DFT results

rhombohedral lunar caustic (space group No. 161)
functional: DFT (PBE)
remark: doubtful: this method may have relaxed the cell to another structure than the given one
a: 5.214 Å
cell length c: 17.70 Å
lab value: a = 5.16, c = 16.58 Å (diffraction structure determination)

orthorhombic lanthanum aluminium oxide (space group No. 63), neutral vacant aluminum site (site 2 of 2), 30-atom supercell
functional: HSE06@PBE
theoretical largest E_g near the Fermi energy: 3.970 eV
theoretical energy gap between occupied and unoccupied states: 1.357 eV
net spin magnetisation per cell: 3 μ_B
largest single-site spin moment (m_max): 0.410 μ_B
lab value: undoped LaAlO3 (perovskite, R-3c): band gap = 5.6 eV

monoclinic InScO3(0 0 1) (space group No. 12), 13.1 Å thick
functional: DFT (PBE)
VBM depth below vacuum: 6.48 eV

cubic KRbMn2F6 (space group No. 225)
functional: HSE06 hybrid DFT
remark: not the ground state
theoretical E_g: 4.05 eV

rhombohedral HgCdSTe(11-20) (space group No. 160), 8.9 Å thick
functional: DFT (PBEsol)
remark: doubtful: it includes the strain energy of another functional's geometry
surface energy σ: 0.23 J m-2

trigonal In2GaAlN4(11-20) (space group No. 156), 8.4 Å thick
functional: DFT (PBE)
electron affinity: 4.52 eV

rhombohedral GeSi4C4Sn (space group No. 160)
functional: PET-OMat-S (machine-learned potential)
shear modulus (VRH average): 83.73 GPa
VRH Young's modulus: 209.8 GPa
elastic stiffness coefficient c11: 244.8 GPa
elastic stiffness coefficient c12: 60.68 GPa
elastic stiffness coefficient c13: 91.51 GPa
elastic stiffness coefficient c33: 314.9 GPa

orthorhombic tungsten diphosphide(0 1 0) (space group No. 36), 5.5 Å thick
functional: DFT-LDA
surface energy σ: 1.76 J m-2

tetragonal Cs2Pb2BrCl5 (space group No. 139)
functional: PBE+D3(BJ)
formation energy from the elements: -1.65 eV atom⁻¹

tetragonal PrAg2Si2(1 0 0) (space group No. 139), 4.2 Å thick
functional: r2SCAN meta-GGA
D(E) averaged from about 0.2 eV below to about 0.2 eV above E_F: 0.885 states/eV per atom
spin polarisation in the vicinity of the Fermi level: 43.69 %
largest single-site spin moment (m_max): 2.122 μ_B

anti-CdI2-type disilver monofluoride
functional: DFT (PBE)
volume: 15.5 Å³ per atom
lab value: volume = 14.56 Å³/atom (diffraction)

orthorhombic TiTa2NbO8(0 1 0) (space group No. 44), 3.4 Å thick
functional: DFT (PBEsol)
D(E) averaged from about 0.2 eV below to about 0.2 eV above E_F: 0.412 states/eV per atom
spin polarisation in the vicinity of the Fermi level: 71.62 %

monoclinic WMo (space group No. 12), tungsten-site manganese (next to 4 Mo and 4 W), 1 out of 12
functional: DFT (PBEsol)
ΔE_sub: 0.58 eV

tetragonal LaCuSbO (space group No. 129)
functional: DFT (PBE)
D(E) averaged from about 0.2 eV below to about 0.2 eV above E_F: 0.322 states/eV per atom

Ti7CN6 (space group R-3m)
functional: DFT (PBE)
D(E) averaged from about 0.4 eV below to about 0.4 eV above E_F: 0.381 states/eV per atom

w-boron nitride(11-20), 7.6 Å thick
functional: non-SCC DFTB+LJ (tight binding)
surface energy σ: 1.46 J m-2